Computed values

SnSi6C7 (No. 160), strained +2.25% in shear between [0001] and [1-100] | PBE | calculated smallest direct gap 2.285 eV
CdZn3S4 (P3m1), -1.2% uniaxial strain along [1-100] | PBE | calculated smallest direct gap 1.618 eV; vs experiment: Cd0.25Zn0.75S (alloy, P63mc): band gap 3.2 eV (film, optical absorption)
GeZrO4 (No. 11), +2% uniaxial strain parallel to [010] | HSE06@PBE | calculated smallest direct gap 5.796 eV
Cs2AgSbBr6 double perovskite (Fm-3m), -1% biaxial strain in the (001) plane | HSE06@PBE | calculated smallest direct gap 2.686 eV
Zr3TiS8 (Pmm2) | LDA | calculated smallest direct gap 1.017 eV
rhombohedral Bi2Se3 | GW (G0W0@PBE) | calculated smallest direct gap 0.399 eV; vs experiment: band gap 0.27 eV (tetradymite, 298 K)
Ba2ZrTiO6 (No. 25), at a pressure of 9 GPa | HSE06 | calculated smallest direct gap 4.205 eV
SnSb2S2Te2 (R3m), +2.4% biaxial strain in the (0001) plane | HSE06 (remark: doubtful: the step to a band edge, which was taken from another method's bands, may not hold here) | calculated smallest direct gap 0.308 eV
HfC (No. 186) | revPBE | calculated smallest direct gap 0.911 eV
Ti2PbCN2 (No. 156) | r²SCAN+rVV10 (remark: doubtful: the gap is so narrow that the bands may be crossed or inverted) | calculated smallest direct gap 0.807 eV
LuAlO3 (No. 194) | HSE06@PBE | calculated smallest direct gap 5.873 eV
Ge3SiO8 (No. 12), +2% uniaxial strain parallel to [001] | HSE06@PBE | calculated smallest direct gap 4.245 eV
W2Mo2Se7Te (Pm), +1.5% biaxial strain in the (100) plane | GFN1-xTB (tight binding) (remark: doubtful: it relaxed to a cell whose proportions differ from the given one's by over 8%) | calculated smallest direct gap 1.119 eV
CdZrO2Br2 (No. 99), constrained to the PbZrO2Br2 lattice | PBE+D3(BJ) | calculated smallest direct gap 1.630 eV
2H-WTe2 | rev-vdW-DF2 | calculated smallest direct gap 1.005 eV
Al3As2Sb (No. 44) | GW (G0W0@PBE) | calculated smallest direct gap 1.705 eV